DFT results

TlAl7W12O48 (space group P1)
functional: r²SCAN
density: 5.28 g/cm³
energy above competing phases: 22 meV/atom
cohesive energy: 6.30 eV/atom

Ni6Nb2Mo2O17 (space group R32)
functional: r²SCAN+U+rVV10
formation energy: -1.8 eV/atom

CaMo2O4 (space group Fd-3m)
functional: r²SCAN+U
bulk modulus: 148 GPa

NaNbO3 (space group P212121)
functional: HSE06+D3
calculated band gap: 3.8 eV
expt.: NaNbO3 (perovskite, Pbcm): band gap = 3.3 eV

CoGaAl2 (space group Cmcm)
functional: r²SCAN
largest atomic moment: 0.59 μB
magnetisation: 0.00 T
size of the spin polarisation at Fermi level: 0.00 %
lead of parallel spins over the best other order: -11 meV per magnetic atom

Ba6Ca6Mg(CO3)13 (space group R3)
functional: DD-r²SCANH with spin-orbit coupling
excess of the least direct gap over the band gap by DD-r2SCANH: 0.04 eV

NaHf2N3 (space group P-3m1), neutral vacant N site (Va_{N}), nitrogen-rich environment
functional: r²SCAN
formation energy: 4.5 eV

AlV2Se4 (space group P21/m)
functional: r²SCAN+rVV10
barrier to sliding: 1.27 meV/Å²
barrier to sliding, at the harder gap if there are two: 1.27 meV/Å²

TlW3Te3 (10-10) surface (space group P63/m)
functional: r²SCAN+rVV10
surface energy: 0.3 J/m2

Cs2PdSb2 (space group Cmcm)
functional: the study of doping limits (r²SCAN+rVV10, against HSE06's band edges)
n-type doping limit below the conduction-band bottom: -0.76 eV

LaBiOSe2 (space group P4/nmm)
functional: optB86b-vdW
magnetic moment: 0.0 μB/atom

B5AsP4 (120) surface (space group I-4)
functional: r²SCAN+rVV10
ionization potential: 5.7 eV

Pr2Br5 (space group P21/m), neutral Pr vacancy
functional: r²SCAN+rVV10
remark: 4f moments left out
change of the net moment by a vacancy: 3 μB

ordered Li4Sr1.5Ca1.5Si2N6 (space group P1)
functional: an estimate of Ce³⁺'s light (r²SCAN+U ΔSCF and a learned potential's force constants, scaled to measurement)
estimated energy of Ce³⁺'s 5d-4f emission: 1.44 eV

Mg2Co2SnGe (space group P4/nmm)
functional: r²SCAN
largest atomic moment: 1.01 μB
magnetisation: 0.00 T
size of the spin polarisation at Fermi level: 0.00 %
lead of parallel spins over the best other order: -23 meV per magnetic atom

ThRu2P2 (space group Pnma)
functional: r²SCAN+rVV10
formation energy: -1.2 eV/atom

AgCu9Be5Si5Te20 (space group I-4), (301) surface
functional: r²SCAN+rVV10
remark: perhaps lowered by a distortion
surface energy: 0.6 J/m2

Ti5Ag4 (space group I4/mmm)
functional: r²SCAN
volume: 17 Å³/atom

Mn2FeRh4Sn (space group Pmmn)
functional: r²SCAN
bulk modulus: 196 GPa

LaWO4I (space group Pc)
functional: r²SCAN+U
shear modulus: 32 GPa
Young's modulus: 83 GPa

CdGa2O4 (space group R-3m)
functional: r²SCAN
magnetic moment: 0.0 μB/atom

fluorite-type PtGa2 (211) surface (space group Fm-3m)
functional: r²SCAN
work function: 4.5 eV

ordered InTe0.5Se2.5 (space group R3m)
functional: r²SCAN+rVV10
bulk modulus: 32 GPa

PtCuZn2 (space group I4/mmm)
functional: r²SCAN
magnetic moment: 0.0 μB/atom

BaTiO3 (space group R-3)
functional: HSE
calculated least direct gap: 5.29 eV
calculated band gap with spin-orbit coupling: 5.26 eV
density: 5.40 g/cm³
energy above competing phases: 121 meV/atom
expt.: BaTiO3 (P4mm): band gap = 3.55 eV (polycrystal, optical band gap), density = 5.9 g/cm³; BaTiO3 (tetragonal, P4mm): smallest direct gap = 3.13 eV (single crystal, 298 K, from k^2 extrapolation, optical absorption edge)

pyrochlore Bi2Ti2O7
functional: DD-r²SCANH with spin-orbit coupling
calculated band gap: 3.5 eV
expt.: band gap = 2.8 eV (pyrochlore, approximate)

Ra28In24OSe19 (space group Cm)
functional: r²SCAN+rVV10
formation energy: -1.5 eV/atom

ScRh5In4 (space group C2/m), neutral vacant In site (Va_{In})
functional: r²SCAN
change of the net moment by a vacancy: 0.00 μB

CsTi3InBi4 (space group P6/mmm)
functional: a learned potential, on slabs that it relaxed and DFT didn't
mean surface energy of the equilibrium shape, from slabs that a learned potential relaxed and DFT didn't: 0.48 J/m²
share of the equilibrium shape on its main form of face, from slabs that a learned potential relaxed and DFT didn't: 51 %
flatness of the equilibrium shape, from slabs that a learned potential relaxed and DFT didn't: 2.69
elongation of the equilibrium shape, from slabs that a learned potential relaxed and DFT didn't: 1
sphericity of the equilibrium shape, from slabs that a learned potential relaxed and DFT didn't: 0.80

Sc3Ge6SbTe12 (1-23) surface (space group P-1)
functional: r²SCAN
surface energy: 0.3 J/m2

Mg7Sc14Zr2Te28Se4 (space group Cmm2)
functional: r²SCAN+rVV10
density: 4.80 g/cm³
energy above competing phases: 35 meV/atom
cohesive energy: 4.30 eV/atom

beta-BaB2O4
functional: HSE
calculated least direct gap: 6.78 eV